Computed values

B3LYP predicts that C15 ZrFe2 (Fd-3m) has a unit cell dimension a of 7.242 angstrom. As measured, it has a = 7.04 Å (MgCu2 type (C15)).

RPBE gives L12 FeNi3 (Pm-3m) a net magnetization of 1.22 μ_B/atom. In experiments on it, the saturation moment per atom is 1.183 μB (magnetic induction).